Calculated properties

| Formula | Space group | Case | Method | Remark | Result | expt. |
|---|---|---|---|---|---|---|
| Sc-Ru-Fe-Co compound Sc6Ru4FeCo | P4/mmm | uniaxial strain ∥ [100]: +1% | DFT-PBEsol | - | density of states within about 0.4 eV of the Fermi level 0.874 states/eV per atom; spin polarisation near the Fermi level -21.41 %; largest spin moment on one atom 1.781 μB; energy relative to the unstrained cell 0.900 meV/atom; uniaxial stress, positive in tension 1.795 GPa | - |
| Mo-Pt compound MoPt2 | Immm | - | DFT-PBEsol | - | volume 14.9 Å³ per atom | volume = 14.77 Å³/atom (diffraction) |
| MgGeO3 | P21/m | at a pressure of 2 GPa | HSE06+BSE | - | binding energy of the lowest direct exciton 0.678 eV; energy of the lowest bright exciton 4.711 eV; refractive index at 589 nm with excitons 1.809 | MgGeO3 (phase not stated) at ambient pressure: refractive index = 1.755 (at 589 nm, middle principal value) |
| Mo2SSeTe2 | R3m | - | GAM | doubtful: it includes the strain energy of another functional's geometry | formation energy -0.13 eV per atom | - |
| MgIn2Se2Te2 | C2 | -2.4% biaxial strain in the (001) plane | OFR2 | - | hole mass (harmonic mean over directions) 0.287 m_e | - |
| NbW2CN2 | Amm2 | - | MACE-MPA-0 (machine-learned potential) | - | volume 10.3 Å³ per atom | - |
| titanium vanadium oxide TiVO4 | C2/m | - | DFT-PBEsol | - | volume 11.5 Å³ per atom | - |
| yttrium tin tungsten sulfide Y4SnWS2 | P2/m | - | PET-OMAD-S (machine-learned potential) | - | formation energy -0.88 eV per atom | - |
| TiFeCoSi | F-43m | - | OFR2 | - | magnetic moment 0.25 μB per atom | saturation moment per atom = 0.3108 μB (magnetometry) |
| Ga3AlN3P | R3m | Cm order with 50% unlike pairs | DFT-r2SCAN | - | lattice constant a 6.683 Å; lattice constant c 8.168 Å; density 4.866 g/cm³; mean distance to the nearest neighbour 1.998 Å | - |
| Sc-Pd-Ni compound ScPd2Ni | P4/mmm | AFM stacking of FM (001) layers | BEEF-vdW | doubtful: it includes the strain energy of another functional's geometry | energy relative to the ferromagnetic start 1.62 meV per Ni atom | - |
| MgHg3Te4 | P-43m | - | DFT-HSE06 | - | formation energy -0.46 eV per atom | - |
| zirconium nickel germanide Zr4NiGe | P4/mcc | at a pressure of 6 GPa | DFT-PBEsol | - | calculated band gap 0.00 eV | - |
| Ba2Pd2SeS3 | C2 | - | DFT-r2SCAN | - | energy relative to the Pm order -1.755 meV/atom | - |
| CBr3F3Si | C2/m | - | r2SCAN+D3(BJ) | - | calculated band gap 5.14 eV | - |
| calcium titanium oxide Ca4Ti3O10 | I4/mmm | - | SCAN | - | electron effective mass 0.63 electron masses | - |